DFT results

compound; symmetry; experiment; functional; result
BaV6O11; P6_3/mmc, No. 194; -; r2SCAN0; magnetic moment 0.56 μB per atom
CsBi4Te6; C2/m; band gap 0.08 eV (approximate); r2SCAN+D4; calculated Eg (direct) 0.60 eV
Er3Al5O12 garnet; -; a = 11.98 Å (garnet); AM05; lattice parameter along the a axis 11.939 Å
cubic Laves phase YFe2; -; saturation moment per atom 1 μB (10 K, saturation magnetisation); revPBE; magnetic moment 1.15 μB per atom